Calculated properties

Calculations on Pt7 Si2 Zn1 (No. 139) with GGA-PBEsol yield a N(E) within ~0.4 eV of E_F of 0.415 states/eV per atom.
Calculations on v(Ge)^{0} (site 11 of 15) in C1 Ge15 (No. 1) (32 atoms/cell) with r²SCAN (remark: doubtful: a label or description may not fit the structure that was computed) yield an average outward relaxation of the first-neighbor shell around the defect of -0.543 Å.
Calculations on Cl(C) in rhombohedral graphite (carbon) (No. 166) (site fraction 1/50) with r²SCAN (remark: doubtful: it includes the strain energy of another functional's geometry) yield an energy of substitution of 8.55 eV.
With r²SCAN, we obtain for GaB4P5 (R3m) a N(E) within ~0.4 eV of E_F of 0.071 states/eV per atom.
With r2SCAN+D3(BJ)-ATM, we obtain for Nb(Ti) in C4 Si3 Ti1 (No. 38) (site fraction 1/6) an energy of substitution of 1.79 eV.
Calculations on a (110)-oriented Ru3 Sc4 Si1 surface (No. 123) (4.6-Å-thick slab) with HSE (remark: doubtful: it includes the strain energy of another functional's geometry) yield a surface formation energy of 1.91 J/m^2.
Calculations on the (001) surface of U2RuC2 (I4/mmm) (18.5 Å film) with DFT-LDA yield a N(E) within ~0.2 eV of E_F of 1.602 states/eV per atom, a spin polarization P close to the Fermi level of 21.80 % and a largest single-site spin moment (m_max) of 0.596 μB.
Calculations on As(Sn) in Cu3Au-type Ni3Sn (site fraction 1/8) with DFT-LDA yield a N(E) within ~0.4 eV of E_F of 0.733 states/eV per atom.
With DFT-LDA, we obtain for In(Ni)^{0} in Cu1 In1 Ni4 (No. 216) (24 atoms/cell) (remark: not the ground state; doubtful) a N(E) within ~0.4 eV of E_F of 0.961 states/eV per atom.
With r²SCAN, we obtain for Mn substituting for In in zinc-blende InAs (F-43m) (6.25% Mn) a largest single-site spin moment (m_max) of 4.109 μB.
Calculations on S(O) in I1 K1 O6 Pt1 (No. 149) (site fraction 1/18) with r2SCANh yield a computed widest DOS gap near the Fermi level E_F of 2.796 eV and a computed energy separation between the highest filled and lowest empty states of 2.796 eV.
Calculations on a (11-20)-oriented C1 Mo2 Si1 surface (No. 187) (5.9-Å-thick slab) with MS-B86bl (remark: doubtful: it includes the strain energy of another functional's geometry) yield a surface formation energy of 2.43 J/m^2.
With r2SCAN+D4, we obtain for a neutral Sr vacancy in Sr2Zn7In (P-4m2) (30-atom cell) a N(E) within ~0.4 eV of E_F of 0.452 states/eV per atom.
With GGA-PBEsol, we obtain for K(Ba) (10-fold site) in barium iridate (No. 15) (site fraction 1/6) an energy of substitution of 2.87 eV.
With r²SCAN, we obtain for a (001)-oriented Ba1 Ge4 Pd4 surface (No. 87) (4.8-Å-thick slab) a N(E) within ~0.2 eV of E_F of 0.160 states/eV per atom.
Calculations on Mo1 Pd4 W1 (No. 123) with EAM (force field) yield a volume of 15.9 Å³ per atom.
Calculations on a neutral Ca vacancy (site 1 of 2) in Ca3Pd2As4 (C2/m) (36-atom cell) with r²SCAN (remark: doubtful) yield a N(E) within ~0.4 eV of E_F of 0.374 states/eV per atom.
Calculations on the (110) surface of NiFe2Se4 (C2/m) (9.9 Å film) with r²SCAN (remark: doubtful) yield a work function φ of 5.44 eV.
With r²SCAN, we obtain for wurtzite manganese selenide (remark: not the ground state) a volume of 26.0 Å³ per atom. As measured, it has a volume of 24.70 Å³/atom (diffraction).
Calculations on Al1 Ni4 (No. 87) with PET-OMat-S (machine-learned potential) yield a volume of 11.2 Å³ per atom.
Calculations on a (001)-oriented film of Ga2 Ni2 Sr1 (thickness ≈ 9 Å, indices referred to the ordered cell, Pt substituted for the outermost Ni) with r²SCAN yield a work function φ of 3.86 eV.
With TM, we obtain for a neutral H vacancy in Rb2KTeH (P4/mmm) (40-atom cell, from the pure elements) (remark: doubtful: it includes the strain energy of another functional's geometry) a defect formation energy of 1.21 eV.
With MACE-MPA-0 (machine-learned potential), we obtain for Ga5 Mg1 O8 (No. 216) a modulus of rigidity (Hill average) of 66.52 GPa, a Young's modulus (Voigt–Reuss–Hill average) of 172.5 GPa, an elastic stiffness coefficient c11 of 196.1 GPa, an elastic stiffness coefficient c12 of 113.6 GPa, an elastic stiffness coefficient c44 of 91.64 GPa and a Poisson's ratio (Voigt–Reuss–Hill average) of 0.296.
With rev-vdW-DF2, we obtain for a neutral Pb-on-Zr antisite (8-fold site) in Zr5Pb3Sb (P63/mcm) (36-atom cell) a N(E) within ~0.4 eV of E_F of 0.589 states/eV per atom.
With SCAN, we obtain for a (111)-oriented antifluorite dimagnesium carbide surface (9.4-Å-thick slab) an electron affinity of 2.21 eV.
With MACE-MPA-0 (machine-learned potential), we obtain for Cs1 K1 Na2 Se2 (No. 11) a bulk modulus K of 20 GPa.
With r²SCAN, we obtain for a (11-20)-oriented Ag1 Au1 Mg1 Sr1 surface (No. 160) (7.0-Å-thick slab) (remark: doubtful) a N(E) within ~0.2 eV of E_F of 0.435 states/eV per atom.
With HSE06+D3(BJ), we obtain for Te(i)^{0} in Pt2 Se5 Te3 Ti2 (No. 156) (36 atoms/cell) a total spin magnetic moment of the cell of 0.884 μB and a largest single-site spin moment (m_max) of 0.889 μB.
With r²SCAN, we obtain for the (110) surface of Hf3MnIr2 (P4/mmm) (6.9 Å film) a N(E) within ~0.2 eV of E_F of 0.526 states/eV per atom, a spin polarization P close to the Fermi level of -19.35 % and a largest single-site spin moment (m_max) of 3.996 μB.
Calculations on a (001)-oriented potassium hexafluoroarsenate surface (No. 12) (12.6-Å-thick slab) with DFT-LDA yield a valence band maximum below the vacuum level of 9.82 eV.
With r²SCAN, we obtain for Ir4 P4 Sc1 Ta2 Y1 (No. 6) a computed band-gap energy of 0.57 eV.
With r²SCAN, we obtain for P(Ga)^{0} (next to 4 As) in Al5 As6 Ga2 P1 (No. 8) (28-atom simulation cell, with respect to the elemental phases) a defect formation energy of 2.79 eV.